{"formula": "Sc2Zn4AlGa3", "sg": "C222", "case": "on the lattice of Y2Zn4AlGa3", "xc": "optB88-vdW", "theoretical bandgap [eV]": 0.00}
{"formula": "4H-tin disulfide", "sg": "P63mc", "case": "under +3.6% shear between [0001] and [1-100]", "xc": "rVV10", "E_strain [meV/atom]": 0.945, "shear component of the stress tensor [GPa]": 0.347}
{"formula": "tetragonal AgAuCa2", "sg": "P4/mmm", "xc": "OFR2", "heat of formation [eV per atom]": -0.50}
{"formula": "monoclinic LaY3PSbBi2", "sg": "Pm", "xc": "PET-MAD-S 1.6 (machine-learned potential)", "heat of formation [eV per atom]": -1.38}
{"formula": "orthorhombic GaScN2", "sg": "Amm2", "xc": "HSE06 hybrid DFT", "volumetric mass density [g/cm^3]": 5.681, "average nearest-neighbor distance [Å]": 2.092, "a [Å]": 4.405, "cell length b [Å]": 4.410, "unit-cell parameter c [Å]": 12.88, "Ga-site bond length averaged over the 6 nearest neighbours [Å]": 2.171}
{"formula": "monoclinic HgCu2GeS2Te2", "sg": "C2", "case": "+1% isotropic strain within the (010) plane", "xc": "r2SCAN meta-GGA", "a [Å]": 12.65, "cell length b [Å]": 5.768, "unit-cell parameter c [Å]": 5.905, "volumetric mass density [g/cm^3]": 6.179, "average nearest-neighbor distance [Å]": 2.410, "shortest Te nearest-neighbour distance [Å]": 2.602}
{"formula": "SrSnN2", "sg": "I-42d", "xc": "GGA-PBEsol", "hole conductivity effective mass (directional harmonic mean) [mₑ]": 0.614}
{"formula": "K2NaH2F", "sg": "Cm", "case": "-1.2% biaxial strain in the (001) plane", "xc": "GGA-PBEsol", "remark": "without LO-TO splitting", "ω_max(Γ) [cm⁻¹]": 887}
{"formula": "cubic InCoPtSc", "sg": "F-43m", "xc": "GAM", "heat of formation [eV per atom]": -0.48}
{"formula": "Ag2AuTlTiTe4", "sg": "P-42m", "xc": "HSE06 hybrid DFT", "frequency of the lowest Γ-point optical mode (negative values denote imaginary frequencies) [cm⁻¹]": 30.31}
{"formula": "orthorhombic Ga2Fe", "sg": "Fddd", "xc": "SOGGA", "V/N [A^3/atom]": 12.6}
{"formula": "orthorhombic PbO (lead(II) oxide)", "sg": "Imm2", "case": "+0.8% isotropic strain within the (001) plane", "xc": "TPSS", "V/N [A^3/atom]": 19.5, "expt.": "unstrained PbO (P4/nmm): volume = 19.83 Å³/atom (295 K, diffraction)"}